First-principles data

PBEsol run on V2CdMgO7 (C2) finished: transverse elastic wave velocity in the polycrystal = 2.688 km/s, elastic Debye temperature θ_D = 383.0 K
HISS run on C3Ge2Si (P3m1) finished: calculated band gap E_g = 2.72 eV
PET-MAD-S 1.6 (machine-learned potential) run on MoTi3CN3 (R3m) finished: B_0 = 262 GPa
SOGGA run on LuSeF (Cmcm) (remark: doubtful: it includes the strain energy of another functional's geometry) finished: formation enthalpy = -2.72 eV atom⁻¹
rVV10 run on AgC2N3 (silver dicyanamide) (Cmcm) (remark: doubtful: it relaxed to a cell whose proportions differ from the given one's by over 8%) finished: average electron effective mass = 0.42 mₑ
r2SCAN run on AuMo4C2As (P-6m2), constrained to the Ta4AuC2As lattice (remark: doubtful) finished: bulk resistivity at room temperature = 128.9 uOhm cm
MACE-MPA-0 (machine-learned potential) run on MgY2Rh2 (Immm), at 6 GPa (remark: without LO-TO splitting) finished: maximum zone-center phonon frequency (no LO-TO splitting) = 329 cm^-1
MS2 run on CdLi2GeS2Se2 (C2) finished: calculated band gap E_g = 2.28 eV
r2SCAN run on Sn5Sr (P6/mmm) (remark: without LO-TO splitting) finished: maximum zone-center phonon frequency (no LO-TO splitting) = 145 cm^-1
r²SCAN+SOC run on Mo2Nb2TiN5 (P3m1) finished: calculated band gap E_g = 0.00 eV
vdW-DF-cx run on GaB3N2Sb2 (Imm2) (remark: doubtful: it includes the strain energy of another functional's geometry) finished: formation enthalpy = 0.37 eV atom⁻¹
PBEsol run on IrMoZrTi (F-43m), constrained to the TiTaMoIr lattice finished: D(E) averaged from about 0.2 eV below to about 0.2 eV above E_F = 0.793 states/eV per atom, Fermi-surface average of v_F = 3.771 10⁵ m/s, ħω_p (directional average) = 5.327 eV, bulk resistivity × MFP, directional mean = 7.597 10⁻¹⁶ Ω m²
HSE06 run on MoW2TaP4 (Pmm2) finished: calculated band gap E_g = 0.00 eV
HSE06 run on Cs2SrMnI4Br2 (I4/mmm) finished: calculated band gap E_g = 4.07 eV
HSE12s run on L12 TiNi3 (Pm-3m) finished: calculated band gap E_g = 0.00 eV
r2SCAN run on Au2PtBa3Sb3 (R32) finished: formation enthalpy = -1.08 eV atom⁻¹
LDA run on V2TiTa3N6 (P-6) finished: calculated band gap E_g = 0.00 eV
SevenNet-l3i5 (machine-learned potential) run on Mo4CoNb (Cmmm) finished: mean atomic volume = 15.6 Å3/atom
HSE06 run on Ca3GaO (Pm-3m), +1.6% biaxial strain in the (001) plane finished: calculated band gap E_g = 0.00 eV
PBEsol run on half-Heusler MgCuSb finished: formation enthalpy = -0.29 eV atom⁻¹
HSE06 run on YZr2Rh3 (P4/mmm) finished: calculated band gap E_g = 0.00 eV
PBEsol run on Rh3AgGa2 (P2/m) (remark: doubtful: it relaxed to a cell whose proportions differ from the given one's by over 8%; without LO-TO splitting) finished: maximum zone-center phonon frequency (no LO-TO splitting) = 273 cm^-1
HSE12s run on SrAuZnSi2 (I-4m2) finished: mean atomic volume = 19.4 Å3/atom
PBEsol run on Na2HgSiSeTe3 (Cm) finished: formation enthalpy = -0.44 eV atom⁻¹
HISS run on PbSr4Te5 (I4/m) finished: calculated band gap E_g = 2.50 eV
vdW-DF-cx run on LiZrIrSn (F-43m) finished: mean atomic volume = 16.8 Å3/atom
HSE06 run on AlZnBO4 (I-4) finished: calculated band gap E_g = 6.05 eV
AM05 run on ZnTi6Te2 (P-62m) (remark: doubtful: the average over energy may be far from the value at the Fermi level itself, and can even change the other way) finished: D(E) averaged from about 0.2 eV below to about 0.2 eV above E_F = 0.872 states/eV per atom
PET-OMat-S (machine-learned potential) run on CoMn (Pmma), (001) plane strained biaxially by +1% finished: E_strain = 2.610 meV per atom, mean in-plane stress (negative in compression) = 4.123 GPa
MS0 run on beta-molybdenum disilicide (P6_222) finished: mean atomic volume = 13.3 Å3/atom; vs experimental value: MoSi2 (I4/mmm): volume 13.42 Å³/atom (diffraction)
HSE06 run on TlNa2PSe4 (I-42m), at 6 gigapascals finished: calculated E_g^dir = 2.738 eV
PBEsol+DMFT run on MgMnGe (P4/nmm) finished: calculated band gap E_g = 0.00 eV